Simulation summary

Calculations on V5Ru [P4/mmm] with SCAN yield a density of states N(E) averaged over approximately E_F ± 0.2 eV of 0.905 states/eV per atom. Calculations on CBr3F [Pnma] (at 6 GPa) with r2SCAN+D3(BJ) yield a cell parameter a of 7.481 Å, a unit-cell parameter b of 8.938 Å, a lattice parameter c of 5.991 Å, a volumetric mass density of 4.489 g/cm3, an average nearest-neighbor distance of 1.687 Å and a minimum distance from F to its nearest neighbors of 1.340 Å. Experiment gives CBr3F (Pnma) a = 8.493, b = 9.644, c = 6.227 Å (1.5 K, powder neutron diffraction, on the paper's own axes). With HSE06, we obtain for Na2NiPbO4 [P2/m] an average volume per atom of 12 Å3/atom. Calculations on EuMgSb [I4/mmm] with WC yield a net magnetic moment μ of 2.3 μB/atom. Calculations on Ta2WSiC4 [P3m1] (biaxially strained by +2.25% in the (0001) plane) with r²SCAN yield a strain component in the direction normal to (0001) of -2.021 %. Calculations on TlNiGaF6 [P312] with PBEsol+SOC yield a net magnetic moment μ of 0.2 μB/atom. With PBEsol, we obtain for LiTiRhGe [F-43m] a m_e* of 0.78 mₑ. With PBEsol, we obtain for BeHgZn2Se4 [R3m] (+2% uniaxial strain along [0001]) (remark: doubtful: the gap is so narrow that the bands may be inverted) a harmonic average of the effective mass of holes over crystal directions of 0.142 mₑ.